First-principles data

Formula, Symmetry, System, Functional, Remark, Volume [Å³ per atom], lab value
Mg3Cu4In intermetallic, I4/mmm, -, HSE06, -, 15.9, -
Ta7Ni, Im-3m, -, r2SCAN, -, 17.2, -
Sc4IrNi2Zn intermetallic, R-3m, -, MACE-MPA-0 (machine-learned potential), -, 16.9, -
BaCuTeO6, P312, -, MACE-MPA-0 (machine-learned potential), -, 15.3, -
ordered WGe0.75Si1.25, Cm, +3.6% biaxial strain in the (010) plane, PET-MAD-S 1.6 (machine-learned potential), -, 14.8, -
copper selenide Cu3Se2, R32, at 16 GPa, HISS, -, 14.6, Cu3Se2 (P-421m) at ambient pressure: volume 17.54 Å³/atom (diffraction)
Ta3Ir4Ti, P4/mmm, -, r2SCAN, -, 15.6, -
CePt4In, F-43m, +1% biaxial strain in the (001) plane, HSE06, -, 18.3, -
SrYMg4Pt2 intermetallic, Amm2, -, HSE03, -, 23.2, -
RuCuAl4, C2/m, +3% uniaxial strain along [100], PBEsol, -, 14.0, -
lanthanum lead iodide La2PbI2, R-3m, -0.5% biaxial strain in the (001) plane, r2SCAN+rVV10, -, 40.3, -
ordered W0.25Mo0.75S0.25Se1.75, Pm, -, r2SCAN+D3(BJ), -, 20.2, -
NiPdIn2 intermetallic, Pmmm, Pmmm order, SevenNet-0 (machine-learned potential), -, 16.8, -
Zr2TiCo3Cu6 intermetallic, Fmmm, -1.6% biaxial strain in the (001) plane, PBEsol, -, 12.6, -
silver chromium manganese selenide AgCr4MnSe8, F-43m, -2.4% biaxial strain in the (001) plane, PBEsol, -, 20.3, -
La4PdCuZn2 intermetallic, P-6m2, -, vdW-DF2, -, 29.7, -
Fe6GaAl5 intermetallic, Cmmm, spins alternating (001) planes, BEEF-vdW, -, 12.0, -
niobium vanadium iodide NbVI6, P-31m, -0.75% uniaxial strain along [11-20], rev-vdW-DF2, doubtful, 34.6, -
Zr6N6TeS2, P-31m, -, HSE06, -, 15.2, -
LaPdAl5 intermetallic, P4/mmm, -, BLYP, -, 21.4, -
hafnium titanium telluride Hf2TiTe6, C2/m, -, rev-vdW-DF2, -, 29.8, -
barium cobalt copper nitride Ba2CoCuN, P4/mmm, -, PBEsol, -, 22.0, -
RaSr2RhO5, Immm, -, PBEsol, -, 15.1, -
lithium aluminum titanium oxide LiAlTi2O6, Pmm2, -, r2SCAN, -, 12.8, -